Simulation summary

r2SCAN+U gives Na2MgMn2O6 in R-3 a V/N of 10.9 Å³/atom.
DFT-r2SCAN predicts that the manganese platinum silicide Mn2Pt8Si3 in I4/mmm, no. 139 has a V/N of 15.2 Å³/atom.
DFT-r2SCAN predicts that Tl2AgAuTe4 in I-4 has a V/N of 35.0 Å³/atom.
Measurements on SrPd2 (Fd-3m) find a volume of 19.77 Å³/atom (diffraction). DFT-PBE predicts that C15 SrPd2 has a V/N of 20.8 Å³/atom.
BEEF-vdW gives LiAgMnS2 in I212121 a V/N of 19.8 Å³/atom.
DFT-r2SCAN predicts that the calcium cobalt gallium carbide Ca2Co2GaC in Immm, no. 71 has a V/N of 17.6 Å³/atom.
DFT-r2SCAN gives Cu3Ni2SbO6 in C2/m, no. 12 a V/N of 11.6 Å³/atom.
DFT-r2SCAN gives the Ba-Ti-Ga-Bi compound BaTi3GaBi4 in P6/mmm, no. 191 (NSP calculation) a V/N of 28.2 Å³/atom.